Computed values

Pt₃CdIn₅ (space group P3m1) by r²SCAN, for the best-conducting or the mean polarisation (remark: above a zero of ε1 at 2.78 eV that is too damped to count) -> lowest plasmon energy for the most conductive or the average polarisation 12.49 eV
ordered Mg₀.₅Cd₀.₅ (space group Pmma) by isotropic Eliashberg theory in PBEsol -> Tc (isotropic Migdal–Eliashberg) 0.0 K
Ba8Pt3As (space group P-3m1) by r2SCAN meta-GGA -> enthalpy of formation -0.78 eV atom⁻¹
CaNbB₄ (space group P6/mmm) by DFT (PBEsol) -> density ρ 4.73 g/cc, DOS(EF) 0.42 per eV per atom
NaCl-type PaAs by DFT (PBEsol) -> thermal pressure coefficient at 300 K (PBEsol) 2.31 MPa/K, absolute value of the mean linear thermal expansion coefficient at 300 K (PBEsol) 6.2 10⁻⁶/K
K₂HgO₂ (space group I4/mmm) by r2SCAN meta-GGA -> mean atomic volume 21.2 Å^3/atom; vs measured: volume 21.47 Å³/atom (diffraction)
ScCoSn (space group Pnma) by r2SCAN meta-GGA -> enthalpy of formation -0.45 eV atom⁻¹
Sc₂Ge₂O₇ (space group I4̄2d) by HSE06 hybrid DFT -> theoretical direct gap Eg^dir 5.72 eV
LiRaF₃ (space group Pm3̄m) by r2SCAN meta-GGA -> theoretical VBM–CBM gap 7.85 eV
RbTlCrO4 (space group Pnma) by HSE06 hybrid DFT -> theoretical VBM–CBM gap 3.55 eV
VW₄ (space group I4/m) by r2SCAN meta-GGA -> enthalpy of formation -0.08 eV atom⁻¹
Zr5Pb3Se (space group P63/mcm) by r2SCAN meta-GGA -> enthalpy of formation -0.68 eV atom⁻¹
Li9B3Sb2 (space group C2/m) by r2SCAN meta-GGA -> enthalpy of formation -0.48 eV atom⁻¹
ThB₄ (space group P4/mbm) by PBEsol, quasi-harmonic to first order -> mean linear thermal expansivity at 300 K calculated with the PBEsol functional 5.0 10⁻⁶/K, PBEsol mean coefficient of linear thermal expansion (CLTE) between 300 and 1000 K 6.8 10⁻⁶/K, average Grüneisen parameter at 300 K (PBEsol) 1.29, αV BT (300 K, PBEsol) 3.06 MPa/K
Os2BeSi (space group P4/mmm) by r2SCAN meta-GGA -> spin polarization P of the electric current (P < 0 for minority spin) 0.0 %, minimum plasma frequency over all directions 8.43 eV, largest principal plasma frequency 8.96 eV, ρλ 5.6 10⁻¹⁶ Ω m², resistivity × electron MFP, best axis 5.4 10⁻¹⁶ Ω m², resistivity times electron mean free path along the axis where the product is largest 6.0 10⁻¹⁶ Ω m²
guanajuatite (Bi₂Se₃), temperature: 300, bands: hse06, carriers: electrons, doping: 19 by AMSET (r²SCAN's bands fitted to HSE06's, with spin-orbit coupling) -> electron mobility at 300 K (AMSET) 35 cm2/V·s, electron mobility μe at 300 K along the second-highest-mobility axis (AMSET) 43 cm2/V·s, fraction of electron scattering due to polar phonons in the pure crystal at 300 K 97 %, intrinsic electron–polar-phonon scattering rate at 300 K 104.3 per ps, AMSET-predicted Seebeck coefficient α at 300 K for 10¹⁹ cm⁻³ electron doping -257 μV/K; vs measured: Bi2Se3 (tetradymite type, R-3m): electron mobility 600 cm²/(V s) (maximum reported value)
AgTa₄S₈ (space group Pm) by r²SCAN+rVV10 -> net magnetization 0.00 μ_B/atom
Na₂H₄Te₂O₇ (space group P1̄) by r2SCAN meta-GGA -> enthalpy of formation -1.30 eV atom⁻¹
PtInGa (space group F-43m) by r²SCAN+rVV10, for the best-conducting or the mean polarisation (remark: above a zero of ε1 at 2.71 eV that is too damped to count) -> lowest plasmon energy for the most conductive or the average polarisation 13.88 eV
CuMgAuO₄ (space group Imma), temperature: 300 by Boltzmann equation in PET-MAD, on a structure that the potential relaxed and DFT didn't -> directionally averaged lattice contribution to the thermal conductivity at 300 K (MLFF + BTE) 17.46 W/m-K, lattice contribution to the thermal conductivity at 300 K, maximum over all directions (Boltzmann transport, machine-learnt potential) 25.48 W/m-K, lowest principal lattice thermal conductivity (LTC) at 300 K from a phonon BTE calculation with a machine learning potential (MLP) 2.36 W/m-K, κph anisotropy ratio (max/min, 300 K, MLFF + BTE) 10.79, isotropic average of κl at 300 K in the absence of isotopic disorder (MLFF-based Boltzmann transport calculation) 17.74 W/m-K, average phonon broadening relative to mode frequency at 300 K from the BTE with a machine-learning force field 1.4 %
BeS (space group Pm-3n) by DFT (PBEsol) -> average linear CTE at 300 K from full quasi-harmonic PBEsol calculations 4.7 10⁻⁶/K, degree of compensation of positive thermal expansion by NTE modes at T = 300 K, calculated with PBEsol 27 %
Sc₃RhC₄ (space group Immm) by r²SCAN+rVV10 -> enthalpy of formation -0.64 eV atom⁻¹
MnIr₄ (space group I4/m) by r2SCAN meta-GGA -> density ρ 19.52 g/cc, ΔE vs. competing phases 17 meV per atom, E_coh 6.54 eV atom⁻¹, DOS(EF) 0.77 per eV per atom
double perovskite La2FeCrO6 (space group R-3) by r²SCAN+U -> electron density-of-states effective mass 9.25 m_e, smallest splitting between the lowest and next conduction bands near the conduction band minimum 0.00 eV, lightest principal electron mass 4.44 m_e, heaviest principal electron mass 4.45 m_e, energy separation to the next conduction band at the CBM 0.22 eV, DOS effective mass md* for holes 6.19 m_e
Ca₂FeH₆ (space group Fm3̄m) by r2SCAN meta-GGA -> mean atomic volume 9.4 Å^3/atom
LiTi3P4 (space group R-3m) by PBEsol with the coupling to phonons -> electronic heat capacity coefficient γel 13.70 mJ/(mol K²)
BiVO₄ (space group Cc), nonmagnetic calculation by r²SCAN+D3 -> enthalpy of formation -2.07 eV atom⁻¹
AuCu3-type TmTl₃ by PBEsol, fully quasi-harmonic -> average linear CTE at 300 K from full quasi-harmonic PBEsol calculations 25.5 10⁻⁶/K
InOCl (space group Pmmn) by vdW-DF3-opt2 -> enthalpy of formation -1.54 eV atom⁻¹
ordered Ga₀.₂Al₀.₈ (space group Cmcm) by DFT (PBEsol) -> enthalpy of formation 0.01 eV atom⁻¹
Tl₂Cr₂O₇ (space group C2/c) by r²SCAN+rVV10 -> net magnetization 0.00 μ_B/atom
BaCd₅Zn₂ (space group Immm) by r2SCAN meta-GGA -> enthalpy of formation -0.21 eV atom⁻¹